First-principles data

With MGGAC, we obtain for Rb3GaP2O8 (C2/m) a calculated band gap of 5.65 eV. With PET-MAD-S 1.6 (machine-learned potential), we obtain for disodium hexafluorotitanate (P-62m) an atomic volume of 10.2 A^3/atom. Experimentally, Na2TiF6 (P-3m1) has a volume of 13.93 Å³/atom (diffraction). With DFT (r2SCAN), we obtain for the strontium calcium magnesium selenide SrCa3Mg2Se6 (C2) (remark: doubtful: the cell and its end members may not have kept one structure) an enthalpy of mixing ΔH_mix from the Immm end members Ca2MgSe3 and Sr2MgSe3 of 5.288 meV/atom. Calculations on zinc-blende ZnSe (F-43m) (ε_[001] = +1.5%, uniaxial) with DFT (LDA) yield a lowest zone-center optical phonon frequency (negative if imaginary) of 216.8 cm^-1. Calculations on YTi2Mn3 intermetallic (P4/mmm) with DFT (r2SCAN) (remark: doubtful) yield a formation enthalpy of -0.08 eV per atom. Calculations on nickel sulphide (Fm-3m) with DFT (PBEsol) yield a near-Fermi-level density of states (DOS, window half-width ≈ 0.4 eV) of 0.691 states/eV per atom and a maximum zone-centre vibrational frequency of the computational cell of 300.2 cm^-1. Calculations on double perovskite Sr2AlTaO6 (Fm-3m) with r2SCAN+D3(BJ) yield an atomic volume of 11.7 A^3/atom. Calculations on CuAt (F-43m) with PET-MAD-S 1.6 (machine-learned potential) yield an atomic volume of 29.8 A^3/atom.